Simulation summary

| Compound | Space group | System | observed | Functional | Remark | Result |
|---|---|---|---|---|---|---|
| In4AlP2As3 | R3m | (11-20) surface, 6.4 Å film | - | PBE+D3(BJ) | - | conduction band minimum below the vacuum level 4.38 eV |
| SnO2 | I4/m | neutral O vacancy (site 2 of 2), 36-atom cell | - | PBEsol | - | average outward movement of the atoms coordinating the defect site 0.005 Å; displacement d_max of the most displaced host atom 0.109 Å |
| InGaAl2N4 | P-42m | neutral In vacancy, 32-atom cell, from the pure elements | - | PBEsol | - | energy of formation 5.96 eV |
| Be2Pb2As3P | R3m | - | - | PET-OMAD-S (machine-learned potential) | - | cell volume per atom 22.4 Å³/atom |
| monoclinic GaAlO3 | - | (001) surface, 22.0 Å film | GaAlO3 (alloy, R-3c): band gap = 6.45 eV (film, XPS energy-loss onset) | HSE06@PBE | - | calculated energy band gap 3.49 eV |
| In2Ga2SSe3 | Cm | 2D form, 2 layers | - | r2SCAN+D3(BJ) | - | cleavage energy Ecl 0.27 J/m^2 |
| gamma-copper(I) bromide | - | - | bulk modulus = 39 GPa (zincblende) | PBEsol | - | bulk modulus K 55 GPa |
| alpha-tin monoxide | - | Cu_Sn defect, under -0.75% of biaxial strain in the (001) plane, 1 in 16 | - | PBE+D3(BJ) | - | ΔE_sub 2.24 eV |
| RuRhAl2 | P4/mmm | Rh_Ru⁰ defect, 32-atom cell | - | r2SCAN | doubtful | N(E) within ~0.4 eV of EF 0.301 states/eV per atom |
| SnS2 (tin disulfide) | Fd-3m | (001) surface, 7.9 Å film | - | PBE | - | average nearest-neighbor distance ⟨dNN⟩ 2.537 Å; extent of the slab's atomic coordinates along the surface normal 5.754 Å; shortest interatomic contact 2.487 Å |
| MgNiO2 | R-3m | H_i⁰ defect, 28-atom cell, from the pure elements | - | revTPSS | doubtful: it includes the strain energy of another functional's geometry | energy of formation 2.17 eV |
| CdP2 (cadmium diphosphide) | I4_122 | - | CdP2 (Pna21): volume = 23.07 Å³/atom (diffraction) | LDA | - | cell volume per atom 21.0 Å³/atom |
| Zn4SeS3 | P-43m | V_S⁰ defect, 32-atom cell, from the pure elements | - | PBEsol | - | energy of formation 3.83 eV |
| Li2SiO3 (lithium metasilicate) | Cmc2_1 | (110) surface, 9.3 Å film | - | PBEsol+D3 | - | conduction band minimum below the vacuum level 1.34 eV |
| TiMoS2Se2 | P3m1 | - | - | r2SCAN | - | N(E) within ~0.4 eV of EF 0.211 states/eV per atom |
| CdZnSeTe | R3m | - | - | Stillinger-Weber (force field) | - | cell volume per atom 28.1 Å³/atom |